First-principles data

At the LDA level, monoclinic GeO4Sn2Zn [#8] shows a calculated band gap of 1.1 eV.

According to PBE, cubic Eu3GaO [#221] (+3% uniaxial strain along [111]) has a calculated band gap of 0.0 eV.

According to PBE+D3(BJ), cubic AsBa3N [#221] has a calculated band gap of 0.0 eV.

According to PBE0@PBE, trigonal BiSbTe2 [#156] (remark: doubtful: the step to a band edge, which was taken from another method's bands, may not hold here) has a calculated band gap of 0.4 eV.

At the PBE0@PBE level, tetragonal HfO8Si2Zr [#119] shows a calculated band gap of 7.8 eV.

At the LDA level, trigonal GeMgN2 [#156] (+3% uniaxial strain along [0001], other dimensions held) shows a calculated band gap of 0.3 eV. In experiments on GeMgN2 (Pna21), the band gap is 4.28 eV (film, optical transmittance).

According to rVV10, orthorhombic MoO6W [#26] (-0.5% uniaxial strain along [010]) has a calculated band gap of 1.4 eV.

At the PBE+D3 level, tetragonal O2Si [#141] shows a calculated band gap of 5.8 eV. When O2Si (α-quartz, P3121) is measured, the band gap is 8.9 eV.

At the LDA level, Lu2AlN3 [P-3m1] (at 3 GPa) shows a calculated band gap of 0.2 eV.

According to PBE, monoclinic Fe6SiZn [#10] (+0.8% uniaxial strain along [100]) has a calculated band gap of 0.0 eV.

At the HSE06@PBE level, rhombohedral Ga3O6Y [#146] (-3% biaxial strain in the (0001) plane) shows a calculated band gap of 4.5 eV.

According to PBE+rVV10L, rhombohedral AlGaIn5N7 [#160] (+2.4% biaxial strain in the (0001) plane) has a calculated band gap of 0.0 eV.

According to LDA, tetragonal CuLi2NaSe4Ti [#111] has a calculated band gap of 1.5 eV.

At the BLYP level, trigonal C4Si2TaTi [#156] (+0.8% biaxial strain in the (11-20) plane) shows a calculated band gap of 0.0 eV.

At the PBEsol level, hexagonal Mo3N4Ti [#187] (+1.6% uniaxial strain along [11-20]) shows a calculated band gap of 0.0 eV.

At the GLLB-SC level, trigonal Mg2STe [#156] (+2% biaxial strain in the (0001) plane, other dimensions held) shows a calculated band gap of 3.6 eV.